Simulation summary

r²SCAN predicts that AlN (aluminum nitride) [P4₂/mnm] (P = 6 GPa) (remark: without LO-TO splitting) has a highest zone-center phonon of 859 cm⁻¹. Experimentally, AlN (F-43m) has a highest zone-centre phonon of 646 cm⁻¹ (film, infrared spectroscopic ellipsometry).